Calculated properties

DFT (r2SCAN) predicts that monoclinic Ir$_{5}$Sc$_{2}$Ta$_{3}$ (P2$_{1}$/m, No. 11) has a mean atomic volume of 16.3 A^3/atom. DFT (r2SCAN) predicts that Lu3Co13B2 (Cmmm) has a mean atomic volume of 12.5 A^3/atom. r²SCAN+rVV10 gives tetragonal BeMgS$_{2}$ (P4$_{1}$2$_{1}$2, No. 92) a mean atomic volume of 18.6 A^3/atom. r²SCAN+rVV10 predicts that monoclinic PtS$_{2}$Sn (Pc, No. 7) has a mean atomic volume of 21.2 A^3/atom. r²SCAN+U gives In2CrO3 (P-3) a mean atomic volume of 14.1 A^3/atom. r²SCAN+rVV10 gives SmPtGeBr7 (C2/m) a mean atomic volume of 28.9 A^3/atom. r²SCAN+rVV10 predicts that pyrite platinum diphosphide has a mean atomic volume of 15.5 A^3/atom. Experimentally, PtP2 (Pa-3) has a volume of 15.40 Å³/atom (diffraction). DFT (r2SCAN) predicts that orthorhombic O$_{6}$TcTi$_{2}$ (Imm2, No. 44) has a mean atomic volume of 11.7 A^3/atom. hybrid DFT (HSE06) gives triclinic Ag$_{2}$Cs$_{4}$PS$_{8}$V (P1, No. 1) a mean atomic volume of 32.9 A^3/atom. DFT (r2SCAN) predicts that orthorhombic In$_{2}$NbO$_{5}$ (Cmm2, No. 35) has a mean atomic volume of 16.1 A^3/atom. DFT (r2SCAN) gives trigonal Co$_{2}$NbW (P$\bar{3}$, No. 147) a mean atomic volume of 14.1 A^3/atom. DFT (r2SCAN) predicts that orthorhombic BY$_{3}$ (Cmcm, No. 63) has a mean atomic volume of 25.5 A^3/atom. DFT (r2SCAN) gives monoclinic AlIrS$_{5}$Sr$_{2}$ (P2/c, No. 13) a mean atomic volume of 24.1 A^3/atom. DFT (r2SCAN) gives CaZnUO5 (C2/m, #12) a mean atomic volume of 14.7 A^3/atom. DFT (r2SCAN) predicts that orthorhombic AgF$_{3}$Ge (Pbca, No. 61) has a mean atomic volume of 17.0 A^3/atom. r²SCAN+rVV10 predicts that monoclinic GaGe$_{4}$NbRb$_{12}$S$_{18}$ (Cm, No. 8) has a mean atomic volume of 30.4 A^3/atom.